DFT results

compound  symmetry  case  method  remark  result  experiment
ordered Cs1.5Rb0.5KSb  No. 156  -  DD-r²SCANH  -  calculated widest band gap in the vicinity of the Fermi level 1.187 eV; calculated energy of the lowest unoccupied state relative to the highest occupied state 1.187 eV  -
RbC2N2I3  No. 59  neutral V_N, 32 atoms per supercell  PBE0  doubtful  calculated widest band gap in the vicinity of the Fermi level 2.396 eV  -
wurtzite-stannite MgCu2SiSe4  -  -  SG4  -  calculated widest band gap in the vicinity of the Fermi level 0.901 eV; calculated energy of the lowest unoccupied state relative to the highest occupied state 0.901 eV  -
ordered In0.75Al0.25P0.5Sb0.5  No. 38  -  HSE06  -  calculated widest band gap in the vicinity of the Fermi level 0.659 eV; calculated energy of the lowest unoccupied state relative to the highest occupied state 0.659 eV  -
ordered Ga0.75Al0.25N  No. 25  neutral Ga_Al, 32 atoms per supercell  AK13  -  calculated widest band gap in the vicinity of the Fermi level 3.003 eV; calculated energy of the lowest unoccupied state relative to the highest occupied state 3.003 eV  Ga0.75Al0.25N (alloy): optical gap = 4.2 eV (film, nanostructure, 10 K, approximate absorption edge, waveguide layer in GaN quantum dot heterostructure, photoluminescence excitation)
zinc-blende InP  F-43m  -  B1WC  -  calculated widest band gap in the vicinity of the Fermi level 1.325 eV; calculated energy of the lowest unoccupied state relative to the highest occupied state 1.325 eV  band gap = 1.35 eV (cubic (-43m))
orthorhombic LaYO3  -  -  PBEsol0  -  calculated widest band gap in the vicinity of the Fermi level 7.037 eV; calculated energy of the lowest unoccupied state relative to the highest occupied state 7.037 eV  -
SnSb4Se7  No. 164  Ge_Sn, substituted fraction x = 1/4  HSE06  -  calculated widest band gap in the vicinity of the Fermi level 0.364 eV; calculated energy of the lowest unoccupied state relative to the highest occupied state 0.364 eV  -
ScCrS3  No. 148  neutral Sc_Cr, 30 atoms per supercell  PBEsol  -  calculated widest band gap in the vicinity of the Fermi level 0.617 eV; calculated energy of the lowest unoccupied state relative to the highest occupied state 0.617 eV  -
MgGa2GeN4  No. 121  S_N, 5% S-doped  PBEsol  -  calculated widest band gap in the vicinity of the Fermi level 1.885 eV; calculated energy of the lowest unoccupied state relative to the highest occupied state 0.000 eV  -
YLuS3  No. 63  neutral He_i, 30 atoms per supercell  r²SCAN  -  calculated widest band gap in the vicinity of the Fermi level 1.087 eV; calculated energy of the lowest unoccupied state relative to the highest occupied state 1.087 eV  -
ScTl2BiS4  No. 10  -  HSE06  -  calculated widest band gap in the vicinity of the Fermi level 1.191 eV; calculated energy of the lowest unoccupied state relative to the highest occupied state 1.191 eV  -
ZrSHCl  No. 160  neutral V_S, 28 atoms per supercell  DD-RSH-CAM  -  calculated widest band gap in the vicinity of the Fermi level 1.682 eV; calculated energy of the lowest unoccupied state relative to the highest occupied state 1.232 eV  -
chalcopyrite CuBSe2  -  -  LDA  -  calculated widest band gap in the vicinity of the Fermi level 1.392 eV; calculated energy of the lowest unoccupied state relative to the highest occupied state 1.392 eV  -
Sc7NiBr12  No. 148  neutral V_Br (site 2 of 2), 40 atoms per supercell  r²SCAN0  doubtful  calculated widest band gap in the vicinity of the Fermi level 2.065 eV; calculated energy of the lowest unoccupied state relative to the highest occupied state 2.065 eV  -
CsCuCdSe2  No. 12  -  DD-r²SCANH  -  calculated widest band gap in the vicinity of the Fermi level 3.399 eV; calculated energy of the lowest unoccupied state relative to the highest occupied state 3.399 eV  -
YSc4Al3N8  No. 160  -  DD-r²SCANH  -  calculated widest band gap in the vicinity of the Fermi level 1.293 eV; calculated energy of the lowest unoccupied state relative to the highest occupied state 1.293 eV  -
Cu2O  Pn-3m  -  GW (G0W0@r²SCAN)  -  calculated widest band gap in the vicinity of the Fermi level 1.263 eV; calculated energy of the lowest unoccupied state relative to the highest occupied state 1.263 eV  band gap = 2.1 eV (cuprite)
ordered Mg0.5Cd0.5O  No. 59  neutral V_O (next to 4 Cd and 2 Mg), 32 atoms per supercell  HSE06  -  calculated widest band gap in the vicinity of the Fermi level 2.253 eV; calculated energy of the lowest unoccupied state relative to the highest occupied state 2.253 eV  -
wolframite-type ScNbO4  -  Na atom occupying a Sc lattice site, 1 in 4  HISS  doubtful  calculated widest band gap in the vicinity of the Fermi level 3.333 eV  undoped ScNbO4 (monoclinic wolframite-type, P2/c): band gap = 4.8 eV (powder, UV-vis diffuse reflectance)
ordered Ba0.25Sr0.75O  No. 221  As_O (next to 6 Sr), substituted fraction x = 1/16  HSE06  -  calculated widest band gap in the vicinity of the Fermi level 2.899 eV; calculated energy of the lowest unoccupied state relative to the highest occupied state 0.000 eV; total magnetic moment per cell 1 μ_B  -
Cs3ReO4  No. 44  -  MVS  -  calculated widest band gap in the vicinity of the Fermi level 2.510 eV; calculated energy of the lowest unoccupied state relative to the highest occupied state 2.510 eV  -
Ga2SiO5  No. 63  Ni_Ga, 12.5% Ni-doped  GW (G0W0@r²SCAN)  -  calculated widest band gap in the vicinity of the Fermi level 3.304 eV; calculated energy of the lowest unoccupied state relative to the highest occupied state 3.304 eV  -
CaMg5Se6  No. 12  neutral Se_i, 36 atoms per supercell  PBEsol  -  calculated widest band gap in the vicinity of the Fermi level 2.125 eV; calculated energy of the lowest unoccupied state relative to the highest occupied state 2.125 eV  -
ordered In0.875Ga0.125Se0.625S0.375  No. 156  Sb_S (site 3 of 3), substituted fraction x = 1/12  r²SCAN50  doubtful  calculated widest band gap in the vicinity of the Fermi level 1.970 eV  -
Pb4S2SeTe  Pm  neutral S-on-Se antisite, 32-atom cell  HSE06  -  calculated widest band gap in the vicinity of the Fermi level 0.681 eV; calculated energy of the lowest unoccupied state relative to the highest occupied state 0.681 eV  -
enargite-type Cu3PS4  -  Hg_Cu (site 1 of 2), substituted fraction x = 1/12  mBEEF  -  calculated widest band gap in the vicinity of the Fermi level 0.638 eV; calculated energy of the lowest unoccupied state relative to the highest occupied state 0.000 eV  -
alpha-P3N5  C2/c  O substituting for N (site 2 of 3), 1 in 20  r²SCAN  -  calculated widest band gap in the vicinity of the Fermi level 1.748 eV; calculated energy of the lowest unoccupied state relative to the highest occupied state 1.748 eV  P3N5 (amorphous): optical gap = 5.1 eV (film, approximate value)
ordered Ga0.625Al0.375As0.125Sb0.875  No. 25  -  r²SCAN+D4  -  calculated widest band gap in the vicinity of the Fermi level 0.609 eV; calculated energy of the lowest unoccupied state relative to the highest occupied state 0.609 eV  -
CdI2-type SiS2  -  C_S, substituted fraction x = 1/48  HSE06+D3(BJ)  -  calculated widest band gap in the vicinity of the Fermi level 1.683 eV; calculated energy of the lowest unoccupied state relative to the highest occupied state 1.683 eV  -
SrCuF4  No. 140  Mn_Cu, substituted fraction x = 1/4  HSE06  doubtful  calculated widest band gap in the vicinity of the Fermi level 2.809 eV  -
MgInF5  No. 15  -  DD-r²SCANH  -  calculated widest band gap in the vicinity of the Fermi level 10.93 eV; calculated energy of the lowest unoccupied state relative to the highest occupied state 10.93 eV  -